- orthorhombic PdPtSi2 in Pmn2_1, fixed CoPtSi2 cell: r²SCAN density of states within about 0.2 eV of the Fermi level 0.238 states/eV per atom
- cubic Ba3MgN in Pm-3m: r²SCAN formation energy -0.3 eV per atom
- Sc2GaN3 in Immm: r²SCAN lowest optical phonon at the zone centre (negative if imaginary) 58.67 cm⁻¹
- rhombohedral NaIn2BiI6 in R3: AM05 bulk modulus 14 GPa
- rhombohedral Ti2AlN in R3m: r²SCAN density of states within about 0.4 eV of the Fermi level 0.429 states/eV per atom
- YCo2B2 in Fddd: GGA-PBEsol (remark: without LO-TO splitting) highest zone-center phonon frequency 778 cm⁻¹
- Mg3Cu2Ag3 in P-62m, on the lattice of Mg3Pd2Ag3: r²SCAN density of states within about 0.2 eV of the Fermi level 0.307 states/eV per atom
- orthorhombic TiFe2Co2Au in Imm2, +2% biaxial strain in (001), no Poisson relaxation: rev-vdW-DF2 (remark: doubtful) density of states within about 0.2 eV of the Fermi level 0.790 states/eV per atom, spin polarisation near the Fermi level -48.71 %, largest spin moment on one atom 2.366 μB
- rhombohedral Al5AsSb4 in R3m: HSE computed band gap 1.1 eV
- MgPdZn2 in P4/mmm: HSE bulk modulus 92 GPa
- CsRbNa2S2 in P4mm: HSE lattice constant a 4.764 Å, lattice constant c 7.772 Å, density 3.092 g/cm³, mean distance to the nearest neighbour 3.062 Å
- SrHfO3 in Cmcm, -2% biaxial strain in the (001) plane: HSE computed band gap 5.5 eV [observed: unstrained SrHfO3 (cubic perovskite, Pm-3m): band gap 6.1 eV]
- tetragonal MgSn3 in I4/mmm: r²SCAN formation energy 0.1 eV per atom
- trigonal InAl2BP4 in P3m1: MACE-MPA-0 (machine-learned potential) volume 20 Å³ per atom
- GdInO3 in R-3c: TASK computed band gap 4.4 eV
- HfSn2 in I4/mcm: r2SCAN+D3(BJ)+SOC formation energy -0.2 eV per atom
- monoclinic Pb3CdTe4 in C2/m: DFT-LDA (remark: without LO-TO splitting) highest zone-center phonon frequency 114 cm⁻¹
- HfGeO4 in I41/a: HSEsol+SOC computed smallest direct gap 6.253 eV
- tetragonal Mg2PbZnSe4 in I-42m: HSE density 4.661 g/cm³, mean distance to the nearest neighbour 2.568 Å, lattice constant a 6.222 Å, lattice constant c 11.73 Å, mean distance from the Pb site to its 4 nearest neighbours 2.940 Å
- wurtzite BeO in P63mc: PET-OMAD-S (machine-learned potential) volume 7 Å³ per atom [observed: volume 6.90 Å³/atom (diffraction)]
- tetragonal Ga2CO in P-4m2: r²SCAN hole mass (harmonic mean over directions) 0.524 m_e
- 1T-niobium(IV) telluride: r2SCAN+D3(BJ) (remark: without LO-TO splitting) highest zone-center phonon frequency 265 cm⁻¹ [observed: NbTe2 (monoclinic distorted 1T, C2/m): highest zone-centre phonon 254.1 cm⁻¹ (Raman spectroscopy)]
- orthorhombic ScCoIr2B2 in Cccm, +2% biaxial strain in (010), no Poisson relaxation: HSE03 density of states within about 0.4 eV of the Fermi level 0.293 states/eV per atom, energy relative to the unstrained cell 17.55 meV/atom, mean in-plane stress, positive in tension 11.25 GPa
- rhombohedral Sn3Si2 in R3m: r²SCAN formation energy 0.1 eV per atom